Calculated properties

r2SCAN meta-GGA gives 1T-nickel ditelluride (112̄0) (9.7 Å film) a DOS within ~0.2 eV of EF of 0.501 states/eV per atom.
r²SCAN+D4 gives a sheet of skippenite (Bi2Se2Te) in R-3m (2 layers) an E_vac − E_CBM of 4.7 eV.
DFT (PBEsol) predicts that Al₃Cu in Pm3̄m has a DOS within ~0.4 eV of EF of 0.358 states/eV per atom, a directionally averaged bare plasma frequency of 10.54 eV and a direction-averaged resistivity scaling figure of merit (ρ0λ) of 6.076 10⁻¹⁶ Ω m².
DFT (PBE) predicts that HfGe₂SiO₈ in Pm has a harmonic mean of the directional hole effective masses of 1.585 mₑ.
vdW-DF-cx gives Zr incorporated on the Y sublattice in YSc₂InN₄ in I4̄m2 (1 in 4) (remark: doubtful: it includes the strain energy of another functional's geometry) a substitution energy E_sub of -0.3 eV.
vdW-DF-cx gives Mg2Cu2SnSb in Pmn21 a calculated Eg of 0.0 eV.
DFT (PBEsol) predicts that B₈N₄As₃P in R3m has an E_form of 0.0 eV per atom.
DFT (PBE) predicts that half-Heusler NiZnSb (110) (8.3 Å film) (remark: doubtful: it includes the strain energy of another functional's geometry) has a surface formation energy of 1.0 J m-2.
rev-vdW-DF2 gives a 2D sheet of SnGeSeTe in P2₁/m (4 layers) an average nearest-neighbor distance of 2.724 Å, a z_max − z_min of the atomic positions of 20.27 Å and an average interlayer spacing of 5.797 Å.
PET-OMAD-S (machine-learned potential) predicts that a 2D sheet of Zr₂HfSnTe₈ in P2/m (1 layer) (remark: doubtful: it includes the strain energy of another functional's geometry) has an E_form of -0.6 eV per atom.
HSE06 hybrid DFT gives the (110) surface of CdO in Fm-3m (6.7 Å film) an E_vac − E_CBM of 5.1 eV.
DFT (PBEsol) gives Sn incorporated on the Ti sublattice (site 2 of 2) in HfTi₃N₄ in R3̄m (1 in 12) a DOS within ~0.4 eV of EF of 0.427 states/eV per atom.
DFT (PBE) gives a (001)-oriented film of Ta₂WSi₆ (about 13 Å thick ({0001} on the underlying hexagonal axes), with Hf for the outermost Ta) a work function Φ of 3.4 eV.
r2SCAN meta-GGA predicts that Cd incorporated on the Al sublattice in a sheet of aluminium monosulfide (1 in 18) has a cell parameter a of 3.608 Å, a z_max − z_min of the atomic positions of 4.689 Å, an avg. dopant–NN distance (4 neighbors) of 2.578 Å and a relative variation of the area per atom of 1.694 %.
r2SCAN meta-GGA gives a 2D sheet of TaSnS₄ a work function Φ of 5.5 eV.
HSE03 gives Mg₃CdF₈ in Pmmm a calculated largest eigenvalue gap in the neighborhood of the Fermi level of 6.810 eV and a calculated energy of the lowest unoccupied state relative to the highest occupied state of 6.810 eV.
DFT (PBEsol) predicts that a neutral H interstitial in β-Si3N4 in P63/m (28-atom cell, N-rich) has a formation energy of 3.5 eV.
MACE-MPA-0 (machine-learned potential) predicts that ZnAl₂ in Immm has an E_form of 0.0 eV per atom.
r2SCAN meta-GGA predicts that ZrMn₄Al₈ in I4/mmm has a cell parameter a of 8.639 Å and a lattice parameter c of 4.840 Å.
DFT (PBE) predicts that zinc germanium dinitride (112̄0) in P3m1 (6.4 Å film) has an average nearest-neighbor distance of 1.866 Å, a geometric slab thickness excluding atomic radii of 5.251 Å and a shortest interatomic distance d_min of 1.769 Å.
rVV10 gives rock-salt hafnium monocarbide (001) in Fm3̄m (4.6 Å film) a DOS within ~0.2 eV of EF of 0.129 states/eV per atom.
DFT-LDA predicts that NaLi₅P₂ (112̄0) in P3m1 (8.6 Å film) has an E_vac − E_CBM of 2.7 eV.
DFT (PBE) gives K4AgAuSb2 in C2/m a cell parameter a of 8.166 Å, a cell parameter along the b axis of 10.61 Å and a lattice parameter c of 6.471 Å.
PET-OMat-S (machine-learned potential) predicts that Ti₄NbN₅ in Immm (remark: without LO-TO splitting) has a highest Γ-point phonon frequency of 561 cm⁻¹.
r²SCAN+D3(BJ) predicts that carborundum in C2/m has a cell volume per atom of 11 Å³/atom. In the lab, SiC (R3m) shows a volume of 10.36 Å³/atom (diffraction).
DFT-LDA predicts that TiSiO4 in I41md has a me* of 1.84 mₑ.
DFT (PBE) predicts that antiperovskite Sc₃InN in Pm3̄m has a cell parameter a of 4.470 Å. Experimentally, it has a = 4.45 Å (powder).
DFT-LDA predicts that the (100) surface plane of stishovite (silicon dioxide) in P4₂/mnm (10.6 Å film) has a surface formation energy of 1.7 J m-2. Measurements on SiO2 (amorphous) find a mean surface energy of 0.259 J/m² (296 K, surface in air, HF solution calorimetry).
HSE06@PBE gives a neutral native N interstitial in beta-germanium(IV) nitride in P6₃/m (28-atom cell) a calculated largest eigenvalue gap in the neighborhood of the Fermi level of 1.799 eV, a calculated energy of the lowest unoccupied state relative to the highest occupied state of 1.799 eV, a total magnetization of the cell of 1 Bohr magnetons and a largest on-site spin moment of 0.172 Bohr magnetons.
SevenNet-0 (machine-learned potential) predicts that TiNiGeSi (100) in Pmn2₁ (3.9 Å film) has a surface formation energy of 1.1 J m-2.
PET-MAD-S 1.6 (machine-learned potential) gives a neutral Zr-on-Nb antisite in ZrNbF₆ in Fm3̄m (32-atom cell, from the pure elements) a formation energy of -3.3 eV.
r²SCAN+SOC predicts that L12 LuPd₃ (remark: doubtful) has a DOS within ~0.4 eV of EF of 0.466 states/eV per atom.